DFT results

* InSb2S3 [P-3m1]: r2SCAN+rVV10 calculated band gap 0.00 eV
* Mg2B2O5 [P2_1/c]: an optimally tuned hybrid calculated band gap 9.36 eV
* Ca2PBr [R-3m]: r2SCAN+rVV10 calculated band gap 1.82 eV
* Ge3Te4 [Pnma]: DFT-HSE06 calculated band gap 0.35 eV
* CdBeSe2 [I-42d]: DD-r2SCANH with spin-orbit coupling calculated band gap 3.17 eV
* Y3In5O12 [Ia-3d]: DFT-HSE06 calculated band gap 3.46 eV
* Nd2Te4O11 [C2/c]: DFT-HSE06 (remark: 4f levels left out) calculated band gap 4.76 eV
* sulvanite-type Cu3TaSe4 [P-43m]: DFT-HSE06 calculated band gap 2.54 eV [observed: band gap 2.36 eV (powder, optical measurement)]